Formula	Symmetry	System	Method	V/N [Å3/atom]	lab value
ScTaSbP	P-6m2, No. 187	P-6m2 ordering, 35% unlike pairs	GGA-PBEsol	19	-
Si<sub>5</sub>Ge<sub>7</sub>	Cm, No. 8	-	GFN1-xTB (tight binding)	23	-
B2 AuLu	Pm-3m, No. 221	-	r²SCAN+rVV10	21	volume = 21.35 Å³/atom (diffraction)
NbPtS<sub>4</sub>	C2/m, No. 12	at a pressure of 1.5 GPa	PBE+D3(BJ)	18	-